Calculated properties

Q: What does r2SCAN+rVV10 give for Si2B11O10S7 [P-1, no. 2]?
A: The cell volume per atom is 13.1 Å³ per atom.

Q: What does DFT-r2SCAN give for NaLiO [C2/m]?
A: The mass density is 2.31 g/cm³ and the cohesive energy (E_coh) is 3.41 eV per atom.

Q: What does DFT-r2SCAN give for LiCuGe [Pnma] (no spin)?
A: The ΔEf is -0.20 eV per atom.

Q: What does DFT-r2SCAN give for gadolinium rhodium hydride (GdRhH3) [Pm-3m, no. 221]?
A: The compression modulus is 136 GPa.

Q: What does r2SCAN+U give for manganese chromium fluoride (Mn2CrF6) [P2_1/c, no. 14]?
A: The mass density is 3.90 g/cm³ and the ΔE vs. competing phases is 22 meV/atom.

Task: estimate the DFT-r2SCAN result for palladium boride (Pd2B) [I4_1/amd, no. 141].
Answer: mass density 9.39 g/cm³, ΔE vs. competing phases 158 meV/atom, cohesive energy (E_coh) 4.92 eV per atom and total density of states (TDOS) at EF 0.31 per eV per atom
Experimentally, Pd2B (anti-CaCl2 type, Pnnm) has a density of 9.93 g/cm³ (calculated from lattice constants, X-ray).

Task: estimate the DFT-r2SCAN result for intermetallic Sr4Au9In13 [P-6m2, no. 187].
Answer: cell volume per atom 24.2 Å³ per atom

Q: What does DFT-r2SCAN give for ZrAg [Cmcm]?
A: The cell volume per atom is 19.9 Å³ per atom.
Measurements on ZrAg (P4/nmm) find a volume of 19.85 Å³/atom (diffraction).

Task: estimate the r2SCAN+U result for uranium vanadium oxide (UV2O6) [P-1, no. 2].
Answer: mass density 6.98 g/cm³ and ΔE vs. competing phases 5 meV/atom

Q: What does DFT-r2SCAN give for CsTcO(OH)F2 [Pnma, no. 62]?
A: The cell volume per atom is 14.2 Å³ per atom.

Q: What does DFT-r2SCAN give for K2NaBF6 [Fm-3m, no. 225]?
A: The total magnetic moment per atom is 0.00 μB/atom.

Task: estimate the DFT-r2SCAN result for Ra(N3)2 [P2_1/m, no. 11].
Answer: total magnetic moment per atom 0.00 μB/atom

Task: estimate the a learned potential, quasi-harmonic to first order, on a structure that the potential relaxed and DFT didn't result for SmNbO4 [I41/amd].
Answer: thermal expansion coefficient along the c axis at 300 K from a machine-learned potential 10.3 ppm/K

Task: estimate the r2SCANh result for CaHfO3 [R-3].
Answer: ΔEf -3.64 eV per atom
In the lab, CaHfO3 (Pnma) shows a formation enthalpy of -433 kcal/mol (298 K).

Task: estimate the DFT-r2SCAN result for lithium lead oxide (Li4PbO4) [C2/c, no. 15].
Answer: calculated minimum direct band gap 1.82 eV

Task: estimate the r2SCAN+rVV10 result for magnesium zirconium fluoride (MgZrF6) [R-3, no. 148] (remark: the crystal is unstable).
Answer: energy change on hydrolysis to give HF 0.52 eV per H₂O

Task: estimate the r2SCAN+rVV10 result for cesium ruthenium iodide (Cs2RuI6) [I4/mmm, no. 139].
Answer: mass density 5.17 g/cm³, ΔE vs. competing phases -10 meV/atom and cohesive energy (E_coh) 2.77 eV per atom

Task: estimate the DFT-r2SCAN result for lithium nickel oxide (Li5Ni3O8) [P-1, no. 2].
Answer: mass density 4.45 g/cm³, ΔE vs. competing phases 95 meV/atom, cohesive energy (E_coh) 4.33 eV per atom and total density of states (TDOS) at EF 0.20 per eV per atom

Q: What does DFT-r2SCAN give for sodium silver iron fluoride (Na2AgFeF6) [P2_1/c, no. 14]?
A: The total magnetic moment per atom is 0.00 μB/atom.

Q: What does r2SCAN+U give for FeGeF8 [C2/m]?
A: The ΔEf is -2.30 eV per atom.

Task: estimate the DFT-r2SCAN result for intermetallic ZrTi4Be5 [P4/mmm, no. 123].
Answer: compression modulus 126 GPa

Q: What does DFT-r2SCAN give for cesium barium plutonium oxide (Cs2BaPuO6) [Fm-3m, no. 225]?
A: The cell volume per atom is 19.7 Å³ per atom.

Task: estimate the DFT-r2SCAN result for aluminum fluoride (AlF3) [P2_13, no. 198].
Answer: total magnetic moment per atom 0.00 μB/atom

Task: estimate the r2SCAN+U+rVV10 result for rubidium nickel chloride (Rb2NiCl5) [P4/mmm, no. 123].
Answer: cell volume per atom 28.1 Å³ per atom

Task: estimate the r2SCAN, harmonic result for zinc cobalt sulfide (ZnCo2S4) [Fd-3m, no. 227].
Answer: lowest zone-centre optical mode frequency calculated with r2SCAN (negative if imaginary) 132 1/cm, r2SCAN frequency of the highest-lying Γ phonon before the LO-TO correction 419 1/cm, r2SCAN frequency of the softest cell-doubling mode (imaginary shown as negative) 85 1/cm, largest imaginary phonon frequency (r2SCAN, given as negative, 0 if none) 0 1/cm, max. phonon freq. (r2SCAN) 419 1/cm and mode-averaged phonon frequency ω_avg from the r2SCAN meta-GGA 275 1/cm

Task: estimate the r2SCAN+rVV10 result for CuCdBr3 [Cc].
Answer: ΔEf -0.70 eV per atom

Task: estimate the DFT-r2SCAN result for intermetallic ScCuPb [F-43m, no. 216].
Answer: ΔEf -0.42 eV per atom

Task: estimate the PBE linear response, Monte Carlo result for Mn2ZnGa [P4/mmm] (transition: Curie).
Answer: TC from linear-response Jij 384 K

Task: estimate the DFT-r2SCAN result for intermetallic ScAl [P4/mmm, no. 123].
Answer: mass density 3.09 g/cm³, ΔE vs. competing phases 6 meV/atom, cohesive energy (E_coh) 4.28 eV per atom and total density of states (TDOS) at EF 0.53 per eV per atom

Q: What does DFT-HSE06 give for NaLuF4 [I41/amd]?
A: The calculated minimum direct band gap is 9.06 eV.

Q: What does DFT-r2SCAN give for Heusler Co2FeGe?
A: The maximum atomic magnetic moment μ_max is 3.12 μ_B, the μ0M is 1.51 T and the modulus of the electron spin polarization P(EF) is 100 %.
Experimentally, it has a saturation moment per atom of 1.385 μB (full-Heusler).

Task: estimate the DFT-PBE result for radium boride (RaB6) [Pm-3m, no. 221] (no spin).
Answer: shear modulus G 133 GPa and E-modulus 305 GPa